Calculations on CdMgZn2Te4 [I-4] with DFT-r2SCAN yield an electron effective mass of 0.13 m_e.
With DFT-r2SCAN, we obtain for CuY2ScN [P4/mmm] a computed band gap of 0.00 eV.
With DFT-PBEsol, we obtain for CeCuOS [P4/nmm, No. 129] a volume of 15.3 Å³/atom. Experiment gives it a volume of 16.06 Å³/atom (diffraction).
Calculations on Ga<sub>2</sub>Al<sub>2</sub>N<sub>3</sub>P [P3m1, No. 156] (under uniaxial strain of +2.4% in the [1-100] direction) with AM05 yield a density of states within about 0.2 eV of the Fermi level of 0.053 states/eV per atom.
With PBEsol+U, we obtain for TaNbV<sub>2</sub>O<sub>10</sub> [Amm2, No. 38] a volume of 15.4 Å³/atom.
Calculations on Sn<sub>2</sub>Bi<sub>2</sub>Te<sub>2</sub>S<sub>3</sub> [Cm, No. 8] with DFT-HSE06 yield a computed band gap of 0.67 eV.
Calculations on RbZn5 [P6/mmm] with DFT-r2SCAN yield a volume of 20.0 Å³/atom.
With PET-OMat-S (machine-learned potential), we obtain for Ti<sub>6</sub>Nb<sub>2</sub>VZn<sub>3</sub> [Cmmm, No. 65] (-1.2% equibiaxial strain in (001)) a lowest optical phonon at the zone centre (negative if imaginary) of 55.23 cm⁻¹.